First-principles data

As measured, TiO2 (P42/mnm) has a volume of 10.38 Å³/atom (diffraction). SevenNet-l3i5 (machine-learned potential) predicts that TiO2 (Fd-3m) has an atomic volume of 25 A^3/atom. DFT (PBE) predicts that Mg2SnSe2Te (P3m1, No. 156) (under 1.5 GPa) (remark: doubtful: the gap is so narrow that the bands may be inverted) has a direction-averaged hole mass mh (harmonic mean) of 0.341 m_e. DFT (PBE) predicts that Co3Cu7Sb3 (P63) has a net magnetization of 0.1 μB per atom. DFT-LDA predicts that PtPdSi2 (Pmn21, No. 31) (-1% [100] uniaxial strain) has a longest Pd–neighbour distance in the first coordination sphere of 2.879 Å and a mean lateral strain ε_lat of 0.375 %.